[LDA] rhombohedral NaGaF4 (R-3m) (remark: doubtful: the cell is unstable against strain in DFT): elastic modulus C11 = 123.2 GPa, elastic modulus C12 = 127.3 GPa, elastic modulus C13 = 60.39 GPa, elastic modulus C33 = 124.2 GPa, elastic modulus C44 = 52.51 GPa
[MACE-MPA-0 (machine-learned potential)] cubic titanium (Im-3m): elastic modulus C11 = 71.18 GPa, elastic modulus C12 = 94.94 GPa, elastic modulus C44 = 31.87 GPa
[vdW-DF-C09] hexagonal tantalum(IV) selenide (P63/mmc): density of states within about 0.2 eV of the Fermi energy = 0.838 states/eV per atom
[PET-OMAD-S (machine-learned potential)] Nb6As5P (C2): lowest ω_opt(Γ) (< 0 if imaginary) = 105.0 cm^-1
[GGA-PBEsol] trigonal Cr2MoN3 (P-3m1): magnetization M = 0.81 μ_B/atom
[LDA] cubic LiNi2Sn (Fm-3m): density of states within about 0.2 eV of the Fermi energy = 0.598 states/eV per atom, avg. Fermi velocity vF = 5.449 10⁵ m/s
[GGA-PBEsol] L12 CoPd3: near-EF spin polarization = -64.99 %, maximum spin magnetic moment on a single atom = 2.036 μB [experiment: CoPd3 (phase not stated): ordered moment 2 μB (for Co, neutron diffraction)]
[MS2] orthorhombic FeCoPdNi (Pmmm): magnetization M = 1.45 μ_B/atom [experiment: Fe0.25Co0.25Ni0.25Pd0.25 (alloy, Fm-3m): saturation moment per atom 1.458 μB (50 K, isothermal magnetization curve)]